{"formula": "ilmenite-type MgGeO₃", "sg": "No. 148", "case": "-1% strain applied along the [0001] axis", "experimental value": "unstrained MgGeO3 (phase not stated): refractive index 1.741 (at 589 nm, least principal value)", "xc": "r2SCAN", "lowest optical phonon at the zone centre (negative if imaginary) [cm⁻¹]": 206.6, "mean electronic relative permittivity": 3.383, "long-wavelength refractive index (mean over directions)": 1.839, "birefringence (extraordinary less ordinary index)": -0.087}
{"formula": "SrO", "sg": "No. 194", "experimental value": "SrO (Fm-3m): thermal conductivity 12 W/(m K) (300 K), thermal conductivity 10 W/(m K) (ceramic, 298 K); SrO (rocksalt, Fm-3m): thermal conductivity 11 W/(m K) (270 K)", "xc": "PBEsol", "lowest optical phonon at the zone centre (negative if imaginary) [cm⁻¹]": 116.1, "mean lattice thermal conductivity at 300 K [W/(m K)]": 7.962, "lattice thermal conductivity across the c axis at 300 K [W/(m K)]": 7.599, "lattice thermal conductivity along the c axis at 300 K [W/(m K)]": 8.689, "mean lattice thermal conductivity at 300 K with a single isotope of each element [W/(m K)]": 7.985}
{"formula": "Zr₃Ti₃CoSe₂", "sg": "No. 189", "xc": "SevenNet-0 (machine-learned potential)", "lowest optical phonon at the zone centre (negative if imaginary) [cm⁻¹]": 67.06}
{"formula": "β-HfNBr", "xc": "CHGNet 0.3.0+D3(BJ) (machine-learned potential)", "lowest optical phonon at the zone centre (negative if imaginary) [cm⁻¹]": 50.51}
{"formula": "CsRbCaH4", "sg": "I4mm", "case": "+4.5% shear strain between [100] and [001]", "xc": "r²SCAN+D4", "lowest optical phonon at the zone centre (negative if imaginary) [cm⁻¹]": 54.62, "mean electronic relative permittivity": 2.928, "long-wavelength refractive index (mean over directions)": 1.711}
{"formula": "Li₅Pt", "sg": "No. 189", "xc": "HISS+SOC", "lowest optical phonon at the zone centre (negative if imaginary) [cm⁻¹]": 128.3}
{"formula": "K₃WO₃F₃", "sg": "No. 146", "xc": "CHGNet 0.3.0 (machine-learned potential)", "lowest optical phonon at the zone centre (negative if imaginary) [cm⁻¹]": 63.72}
{"formula": "rocksaline MgMoN₂", "xc": "PBEsol", "lowest optical phonon at the zone centre (negative if imaginary) [cm⁻¹]": 122.5, "mean electronic relative permittivity": 11.45, "long-wavelength refractive index (mean over directions)": 3.384}
{"formula": "Sc₂HfRu₂", "sg": "No. 164", "xc": "r2SCAN", "lowest optical phonon at the zone centre (negative if imaginary) [cm⁻¹]": 121.9}
{"formula": "Cd₂Zn₃S₂Se₃", "sg": "No. 160", "case": "under biaxial strain of +2% in the (112̄0) plane", "xc": "Stillinger-Weber (force field)", "lowest optical phonon at the zone centre (negative if imaginary) [cm⁻¹]": 46.67}
{"formula": "ordered HgS₀.₂₅Te₀.₇₅", "sg": "No. 8", "case": "using the Cd₄STe₃ cell parameters", "xc": "PET-OMat-S (machine-learned potential)", "lowest optical phonon at the zone centre (negative if imaginary) [cm⁻¹]": 14.92}
{"formula": "Sn5GeSi3C3", "sg": "Cm", "xc": "PBEsol", "lowest optical phonon at the zone centre (negative if imaginary) [cm⁻¹]": 66.45}